Calculated properties

According to r²SCAN, orthorhombic barium germanide Ba2Ge3 (space group Cmcm, no. 63) has a calculated VBM–CBM gap of 0.00 eV.
At the QSGW level, monoclinic gallium telluride Ga2Te3 (space group Cc, no. 9) shows a calculated VBM–CBM gap of 1.84 eV. In experiments on Ga2Te3 (sphalerite type, F-43m), the band gap is 1.1 eV.
At the r²SCAN level, Ca2ZnGa7 (space group C2) shows a calculated VBM–CBM gap of 0.00 eV.
According to an optimally tuned hybrid, Li2CaSiO4 (space group I-42m) has a calculated VBM–CBM gap of 8.92 eV.
At the HSE level, fergusonite YNbO4 shows a calculated VBM–CBM gap of 5.24 eV. Experiment gives it a band gap of 4.1 eV (powder, absorption edge and luminescence excitation).
According to HSE, rhombohedral AuSiP (space group R3m, no. 160) has a calculated VBM–CBM gap of 1.38 eV.
According to HSE, tetragonal silver tungsten selenide Ag2WSe4 (space group I-42m, no. 121) has a calculated VBM–CBM gap of 1.69 eV.
At the HSE level, SrGa2O4 (space group P21/m) shows a calculated VBM–CBM gap of 4.97 eV. Experiment gives SrGa2O4 (phase not stated) an optical gap of 4.7 eV (optical absorption).